Calculations on CuAl2-type Ta2Ni with GGA-PBE yield a density of states within about 0.2 eV of the Fermi level of 0.971 states/eV per atom.

When KCl (Fm-3m) is measured, the band gap is 8.5 eV. With GGA-PBEsol, we obtain for sylvite (KCl) a computed band gap of 4.8 eV.

Calculations on Cs3La3Si2I4 (space group Cc, No. 9) (+1% (001) biaxial strain) with GGA-PBE yield a volume of 47 Å³/atom.

With GGA-PBEsol, we obtain for TiTaMo2 (space group P4/mmm, No. 123) a density of states within about 0.2 eV of the Fermi level of 1.272 states/eV per atom and a mean Fermi velocity of 4.388 10⁵ m/s.

Calculations on Cd2SiO4 (space group I4/mmm, No. 139) with GGA-PBE yield a static permittivity of 28.

With MACE-MPA-0 (machine-learned potential), we obtain for KBiHf2O6 (space group Fm-3m) a volume of 14 Å³/atom.

With HSE06@PBE, we obtain for an ultrathin sheet of MoSe2 (+0.5% in-plane biaxial strain) a computed smallest direct gap of 2.022 eV.

Calculations on WMoS2Se2 (space group P-6m2, No. 187) (-0.5% (0001) biaxial strain) with PBE+D3(BJ) (remark: doubtful) yield a static permittivity of 13.

In the lab, GaN (F-43m) shows an electronic permittivity of 5.35 (zinc blende, single crystal, 300 K). Calculations on zincblende GaN (space group F-43m, No. 216) with GGA-PBEsol yield a mean electronic relative permittivity of 5.937.

With GGA-PBEsol, we obtain for Lu2Ge2O5 (space group P-3m1) (at 6 GPa) a volume of 13 Å³/atom.

Calculations on CdZn3Te4 (space group P3m1, No. 156) with GGA-PBE yield a volume of 31 Å³/atom.

Calculations on hcp Ag (space group P63/mmc) with GGA-PBEsol yield a resistivity times mean free path, ρλ (in the basal plane) of 7.990 10⁻¹⁶ Ω m² and a resistivity times mean free path, ρλ (along c) of 8.755 10⁻¹⁶ Ω m².